According to PET-OMat-S (machine-learned potential), FeCoPtNi (Pmmm, orthorhombic) has a mean atomic volume of 12.4 A^3/atom.

At the DFT (PBEsol) level, Y4Ir7Ge6 (Im-3m, cubic) shows a density of states N(E) averaged over approximately E_F ± 0.4 eV of 0.385 states/eV per atom, a G_VRH of 106.5 GPa, an aggregate Young's modulus Y (VRH) of 265.7 GPa, a C11 of 303.1 GPa, a C12 of 111.5 GPa and a C44 of 114.2 GPa.

At the MEAM (force field) level, Cr3Fe (P6_3/mmc, hexagonal) shows a G_VRH of 32.49 GPa, an aggregate Young's modulus Y (VRH) of 92.02 GPa, a C11 of 229.5 GPa, a C12 of 173.6 GPa, a C13 of 144.3 GPa and a C33 of 261.9 GPa.

At the MACE-MPA-0 (machine-learned potential) level, Ba4CuAgSb2O8 (I4/mmm, tetragonal) shows a mean atomic volume of 19.7 A^3/atom.

According to r2SCAN meta-GGA, cesium tellurium iodide (Fm-3m, cubic) has a G_VRH of 5.62 GPa, an aggregate Young's modulus Y (VRH) of 14.29 GPa, a C11 of 15.67 GPa, a C12 of 7.76 GPa and a C44 of 7.12 GPa.

At the HSE06 hybrid DFT level, NbNi6Ge6 (P6/mmm, hexagonal) shows a density of states N(E) averaged over approximately E_F ± 0.4 eV of 0.418 states/eV per atom, a G_VRH of 85.34 GPa, an aggregate Young's modulus Y (VRH) of 221.1 GPa, a C11 of 270.4 GPa, a C12 of 116.3 GPa and a C13 of 114.3 GPa.

At the BEEF-vdW level, Al3Ga4N4P3 (Imm2, orthorhombic) (uniaxial strain ε = +4.5% along [010]) shows a calculated bandgap of 0.17 eV.

At the HSE06+BSE level, wurtzite-derived Zn2PN3 (+2% biaxial strain parallel to (001)) shows a RI at 589 nm (incl. excitons) of 2.284.

According to DFT (PBEsol), Mn3Al5 (P4/mmm, tetragonal) has a bulk modulus B of 152 GPa.

According to PET-OMat-S+D3(BJ) (machine-learned potential), Mg2CdCl6 (C2/m) has a softest optical mode frequency at q = 0 (negative if unstable) of 52.54 cm^-1.

According to HSE06 hybrid DFT, Mg2TaN3 (Cmce, orthorhombic) has a calculated bandgap of 2.54 eV.

At the DFT (PBEsol) level, Ac2SeTeF2 (P-3m1) shows an E_f of -2.95 eV per atom.

According to r2SCAN meta-GGA, Mn4GaAl3 (Pmmm) (spins alternating (100) planes) has a unit-cell edge length a of 3.932 angstrom, a unit cell dimension b of 3.940 angstrom, a lattice constant c of 7.191 angstrom, a ρ of 5.522 g cm⁻³ and a nearest-neighbor distance averaged over all atoms of 2.660 angstrom.

According to HSE06 hybrid DFT, NaFe2BiO6 (R3) (no spin) has a calculated bandgap of 0.00 eV.

At the DFT (PBEsol) level, Mo (Im-3m) (+2.4% uniaxial strain along [001]) shows a density of states N(E) averaged over approximately E_F ± 0.2 eV of 0.628 states/eV per atom, a Fermi velocity averaged over the Fermi surface of 7.914 10⁵ m/s and a uniaxial stress σ (positive in tension) of 9.645 GPa.

According to SevenNet-l3i5 (machine-learned potential), CdSnO3 (R32) (remark: without LO-TO splitting) has an ω_max(Γ) of 599 cm^-1.

According to DFT (PBEsol), BAl6P2As5 (Imm2, orthorhombic) has an E_f of -0.31 eV per atom.

According to DFT (PBEsol), MgVBr6 (R-3, rhombohedral) has a density of states N(E) averaged over approximately E_F ± 0.2 eV of 0.615 states/eV per atom, an electron spin polarization in an energy window around E_F of 99.99 % and a maximum local spin moment of 1.205 Bohr magnetons.

At the M05-2X level, AuVF6 (R-3) shows a calculated bandgap of 5.09 eV.

At the DFT (PBEsol) level, LiTiRhPb (F-43m, cubic) shows a mean atomic volume of 15.8 A^3/atom.

According to HSE06 hybrid DFT, kyanite (Al2SiO5) (uniaxial strain ε = -1.5% along [010]) has a calculated bandgap of 7.78 eV. Measurements on unstrained Al2SiO5 (kyanite, P-1) find a band gap of 9.4 eV (300 K, normal-incidence specular reflectance).

According to DFT-LDA, lonsdaleite (C) (P63/mmc) has a softest optical mode frequency at q = 0 (negative if unstable) of 515.9 cm^-1.

According to r2SCAN+rVV10, SrMnIn3 (Pm-3m, cubic) (uniaxial strain ε = -1% along [001]) has a calculated bandgap of 0.00 eV.

At the DFT-LDA level, CO2 (R-3m) (at 1.5 GPa) shows a median photon energy hν for optical transitions of 9.289 eV.

At the DFT (PBEsol) level, Hg2ZnSSe2 (Cmc2_1, orthorhombic) shows a calculated bandgap of 0.00 eV.

According to DFT-LDA, MnIn12 (Im-3, cubic) has a magnetic moment of 0.27 μB per atom.

At the r2SCAN meta-GGA level, CsVN2 (Fd-3m, cubic) (ε = +1% along [110], all other strain components zero) shows an energy difference ΔE with respect to the unstrained lattice of 0.912 meV per atom and a uniaxial stress σ (positive in tension) of 1.845 GPa.

According to evGW@r2SCAN, nitrogen (P6_3/mmc, hexagonal) has a calculated lowest direct band-gap energy E_dir of 15.18 eV. Measurements on N2 (Pa-3) find an optical gap of 8.5 eV (film, 6 K, VUV absorption).

According to PET-OMat-S (machine-learned potential), ordered Hg0.5Cd0.5Se0.5Te0.5 (P-4m2, tetragonal) has an E_f of -0.35 eV per atom.

According to r2SCAN meta-GGA, V6CrFe (Cmmm, orthorhombic) (at 5 GPa) has a density of states N(E) averaged over approximately E_F ± 0.2 eV of 1.101 states/eV per atom.

According to HSE06 hybrid DFT, Mn6FeInO2 (Fm-3m, cubic) has a density of states N(E) averaged over approximately E_F ± 0.2 eV of 0.294 states/eV per atom, an electron spin polarization in an energy window around E_F of 41.77 % and a maximum local spin moment of 4.075 Bohr magnetons.

At the LAK level, KLaRu2O6 (P4/mmm, tetragonal) (remark: doubtful: it includes the strain energy of another functional's geometry) shows an E_f of -2.01 eV per atom.